{"formula": "monoclinic AsB₃O₆", "sg": "#5", "case": "+2% [001] uniaxial strain", "xc": "GLLB-SC", "electron band mass [m₀]": 1.43}
{"formula": "rhombohedral RuNi₃GeSi₃", "sg": "#146", "xc": "MACE-MPA-0 (machine-learned potential)", "C44 [GPa]": 69.27, "VRH Poisson's ratio": 0.336, "longitudinal wave velocity of the polycrystalline aggregate [km/s]": 6.016, "v_t (polycrystal) [km/s]": 2.992, "Debye temperature (elastic) [K]": 435.4}
{"formula": "orthorhombic TaNbSe₅", "sg": "#38", "case": "external pressure of 0.5 GPa", "xc": "GGA-PBEsol", "distance from Se to its farthest first-shell neighbor [angstrom]": 2.637, "volume strain ε_V [%]": -0.762}
{"formula": "hexagonal YCr₆Ge₆", "sg": "#191", "xc": "GGA-PBE", "net magnetic moment μ [μB per atom]": 0.00}
{"formula": "bütschliite K₂CaC₂O₆", "case": "-1% isotropic strain within the (101̄0) plane", "xc": "DFT-LDA", "strain energy per atom [meV atom⁻¹]": 0.962, "mean in-plane stress σ_∥ (positive = tensile) [GPa]": -1.202}
{"formula": "CuSn3O4", "sg": "P4mm", "case": "+1% biaxial strain in the (001) plane", "xc": "r2SCAN+rVV10", "strain perpendicular to the (001) plane [%]": -1.038}
{"formula": "monoclinic YSc₅N₆", "sg": "#12", "xc": "TPSS", "remark": "doubtful: so small a gap may close between the k-points", "calculated energy gap [eV]": 0.06}
{"formula": "β-molybdenum digermanide", "sg": "#139", "xc": "PW91", "DOS within ~0.2 eV of E_F [states/eV per atom]": 0.227, "avg. Fermi velocity v_F [10⁵ m/s]": 3.877}
{"formula": "tetragonal Ti₂CoAl₃", "sg": "#99", "case": "external pressure of 2.5 GPa", "xc": "WC", "calculated energy gap [eV]": 0.00}
{"formula": "monoclinic Pt₄Zn₃Ga₃", "sg": "#10", "xc": "PET-OMAD-S (machine-learned potential)", "ΔH_f [eV atom⁻¹]": -0.53}
{"formula": "rhombohedral ordered Mg₀.₇₅Zn₀.₂₅O", "sg": "#166", "xc": "HSEsol", "calculated energy gap [eV]": 5.07}
{"formula": "monoclinic GeSiN₂O", "sg": "#4", "case": "+0.75% isotropic strain within the (100) plane", "xc": "r2SCAN meta-GGA", "calculated minimum direct band gap [eV]": 4.374}
{"formula": "rutile manganese(II) fluoride", "xc": "r2SCANh", "calculated energy gap [eV]": 4.31, "expt.": "band gap = 9.0 eV (rutile)"}
{"formula": "Zn2SeTe", "sg": "Pmn21", "xc": "GGA-PBEsol", "cell volume per atom [Å^3/atom]": 25.1}
{"formula": "Fe3NiAs4", "sg": "Pm", "xc": "SevenNet-l3i5 (machine-learned potential)", "ΔH_f [eV atom⁻¹]": -0.29}
{"formula": "scheelite-type calcium selenate", "case": "with the lattice vectors of CaMoO₄", "xc": "HSE06@PBE", "calculated energy gap [eV]": 5.50}
{"formula": "orthorhombic ordered Si₀.₁Ge₀.₉", "sg": "#44", "xc": "GGA-PBEsol", "calculated minimum direct band gap [eV]": 0.235}
{"formula": "trigonal GeSn₄C", "sg": "#156", "xc": "PET-OMAD-S (machine-learned potential)", "cell volume per atom [Å^3/atom]": 25.7}
{"formula": "orthorhombic ordered MgS₀.₂₅Se₀.₂₅Te₀.₅", "sg": "#44", "xc": "GGA-PBE", "D_calc [g/cm^3]": 4.140, "average nearest-neighbor distance ⟨d_NN⟩ [angstrom]": 2.704, "a-axis lattice constant [angstrom]": 5.703, "b-axis length [angstrom]": 5.706, "cell length c [angstrom]": 22.85}
{"formula": "monoclinic ordered In₀.₂₅Ga₀.₇₅P", "sg": "#8", "xc": "PET-MAD-S 1.6 (machine-learned potential)", "cell volume per atom [Å^3/atom]": 21.5}
{"formula": "orthorhombic tantalum(V) nitride", "sg": "#44", "case": "-1.5% isotropic strain within the (001) plane", "xc": "DFT-LDA", "cell volume per atom [Å^3/atom]": 10.9, "expt.": "unstrained Ta3N5 (Cmcm): volume = 12.73 Å³/atom (diffraction)"}
{"formula": "tetragonal AuGaSeTe", "sg": "#99", "xc": "r2SCAN meta-GGA", "D_calc [g/cm^3]": 7.250, "average nearest-neighbor distance ⟨d_NN⟩ [angstrom]": 2.647, "a-axis lattice constant [angstrom]": 3.666, "cell length c [angstrom]": 8.065, "avg. NN distance at the Au site (13 neighbors) [angstrom]": 3.470}
{"formula": "orthorhombic TaAlB₄", "sg": "#47", "xc": "LAK", "ΔH_f [eV atom⁻¹]": -0.29}
{"formula": "tetragonal ordered Hf₀.₅Zr₀.₅SiO₄", "sg": "#119", "case": "external pressure of 3 GPa", "xc": "HSE06@PBE", "calculated energy gap [eV]": 7.04}
{"formula": "tetragonal K₂PbSnBr₆", "sg": "#123", "case": "external pressure of 2 GPa", "xc": "GGA-PBE", "directionally averaged hole effective mass (harmonic mean) [m₀]": 0.062}
{"formula": "ZnRh", "sg": "Pm-3m", "xc": "PET-OMat-S (machine-learned potential)", "shear modulus (VRH average) [GPa]": 68.64, "VRH-averaged elastic modulus E [GPa]": 180.9, "C11 [GPa]": 221.3, "C12 [GPa]": 137.8, "C44 [GPa]": 95.76, "VRH Poisson's ratio": 0.318}
{"formula": "hexagonal ScVSe₂Te₂", "sg": "#187", "xc": "DFT-LDA", "net magnetic moment μ [μB per atom]": 0.19}
{"formula": "tetragonal lead titanate", "case": "-2% isotropic strain within the (001) plane", "xc": "GGA-PBE", "strain energy per atom [meV atom⁻¹]": 6.025, "mean in-plane stress σ_∥ (positive = tensile) [GPa]": -3.464}
{"formula": "rhombohedral ordered Cd₀.₅Hg₀.₅Te", "sg": "#160", "case": "+4.5% [0001] uniaxial strain", "xc": "Stillinger-Weber (force field)", "cell volume per atom [Å^3/atom]": 34.5}
{"formula": "hexagonal TiMoN₂", "sg": "#187", "case": "-1% isotropic strain within the (0001) plane", "xc": "r2SCAN meta-GGA", "strain perpendicular to the (0001) plane [%]": 0.984}
{"formula": "hexagonal silver chloride", "sg": "#186", "xc": "GW (G0W0@PBE)", "calculated minimum direct band gap [eV]": 2.596, "expt.": "AgCl (Fm-3m): smallest direct gap = 5.15 eV"}
{"formula": "trigonal HfTiVN₃", "sg": "#156", "xc": "r2SCAN meta-GGA", "cell volume per atom [Å^3/atom]": 10.0}